When rhombohedral BiRuO3 (bismuth ruthenium oxide) (R3m) is calculated with r2SCAN, the volume is 13.1 Å³ per atom. We ran MACE-MPA-0 (machine-learned potential) on monoclinic CoPd2NiGe4 (cobalt palladium nickel germanide) (Pm) (biaxially strained by +2% in the (001) plane) and found that its volume is 15.2 Å³ per atom. When cubic Ge4Se3S (Pm-3m) is calculated with MACE-MPA-0 (machine-learned potential), the volume is 22.1 Å³ per atom. We ran PET-OMat-S (machine-learned potential) on SrAl2HfO6 (Imm2) (+2% biaxial strain in the (100) plane) and found that its volume is 10.9 Å³ per atom. We ran PBE on monoclinic Na2LaYO4 (sodium lanthanum yttrium oxide) (C2/m) (uniaxial strain ε = -2% along [100]) and found that its volume is 15.2 Å³ per atom. We ran vdW-DF-cx on Cd8S7Se (P2/m) and found that its volume is 20.2 Å³ per atom. We ran r2SCAN on monoclinic SnWO5 (tin tungsten oxide) (Cm) (at 5 gigapascals) and found that its volume is 12.3 Å³ per atom. When hexagonal Cd4As2Se (P-6m2) is calculated with PBEsol, the volume is 28.6 Å³ per atom. We ran PBEsol on monoclinic Sb4Se2STe3 (Cm) (biaxially strained by +4.5% in the (010) plane) and found that its volume is 30.0 Å³ per atom. We ran CHGNet 0.3.0 (machine-learned potential) on monoclinic Hf2TiVO8 (hafnium titanium vanadium oxide) (P2) and found that its volume is 12.9 Å³ per atom. We ran PBEsol on orthorhombic MgCdZn2O4 (magnesium cadmium zinc oxide) (Amm2) (uniaxial strain ε = +1.6% along [010]) and found that its volume is 13.6 Å³ per atom. When orthorhombic bismuth indate (Pnma) is calculated with PET-OMAD-S+D3(BJ) (machine-learned potential), the volume is 13.4 Å³ per atom. When it is measured, the volume is 13.99 Å³/atom (diffraction). When trigonal CsAu3Se2 (cesium gold selenide) (P-3m1) is calculated with PBE, the volume is 34.4 Å³ per atom. As measured, it has a volume of 29.64 Å³/atom (diffraction). When rock-salt lead selenide is calculated with LDA, the volume is 27.0 Å³ per atom. Experimentally, it has a volume of 28.71 Å³/atom (diffraction). When rhombohedral PtNi3 intermetallic (R-3m) (FM state) is calculated with PBEsol, the volume is 11.9 Å³ per atom. We ran PBEsol on cubic HfTi3N4 (hafnium titanium nitride) (Pm-3m) and found that its volume is 10.0 Å³ per atom. We ran PBE+D3(BJ) on WMoS4 (P-6m2) and found that its volume is 17.3 Å³ per atom. We ran rev-vdW-DF2 on trigonal WReSe3Te (P3m1) (at 6 gigapascals) and found that its volume is 19.7 Å³ per atom. When Cu3Au-type MnNi3 is calculated with SevenNet-0 (machine-learned potential), the volume is 11.3 Å³ per atom. When it is measured, the volume is 11.60 Å³/atom (diffraction). We ran PBE on monoclinic AuCu3Sn4 intermetallic (P2/m) (at 3 gigapascals) and found that its volume is 19.8 Å³ per atom. We ran GFN1-xTB (tight binding) on WC-type vanadium nitride (P-6m2) (at 9 gigapascals) and found that its volume is 7.2 Å³ per atom. Measurements on VN (Fm-3m) at ambient pressure find a volume of 8.77 Å³/atom (diffraction). We ran GFN1-xTB (tight binding) on hexagonal boron nitride and found that its volume is 9.2 Å³ per atom. As measured, it has a volume of 9.04 Å³/atom (diffraction). We ran PET-MAD-S 1.6 (machine-learned potential) on tetragonal Sr3ZrHf2O9 (strontium zirconium hafnium oxide) (P4/mmm) (biaxially strained by -1.5% in the (001) plane) and found that its volume is 13.7 Å³ per atom. When hexagonal IrRhAg6 intermetallic (P-6m2) is calculated with r2SCAN, the volume is 16.4 Å³ per atom. We ran PET-OMAD-S (machine-learned potential) on tetragonal In3PSb2 (I4/mmm) (uniaxial strain ε = -0.8% along [001]) and found that its volume is 25.1 Å³ per atom. We ran PBEsol on cubic barium stannate (Pm-3m) and found that its volume is 14.1 Å³ per atom. In the lab, it shows a volume of 13.87 Å³/atom (diffraction). When PbFCl-type CaFCl is calculated with PET-OMat-S (machine-learned potential), the volume is 17.7 Å³ per atom. In the lab, it shows a volume of 17.23 Å³/atom (diffraction). We ran PBEsol on antiperovskite Co3InN and found that its volume is 11.0 Å³ per atom. We ran CHGNet 0.3.0 (machine-learned potential) on TaVMoSi6 (P2) and found that its volume is 13.7 Å³ per atom. We ran PBE+D3(BJ) on HfTaS2Se2 (Pm) (+1.5% biaxial strain in the (100) plane) and found that its volume is 21.6 Å³ per atom. We ran LDA on CdSe (P3121) and found that its volume is 23.6 Å³ per atom. As measured, CdSe (P63mc) has a volume of 28.05 Å³/atom (diffraction). We ran PBEsol on Mn2FeNi (P4/mmm) (+1% biaxial strain in the (100) plane) (remark: doubtful) and found that its volume is 10.3 Å³ per atom.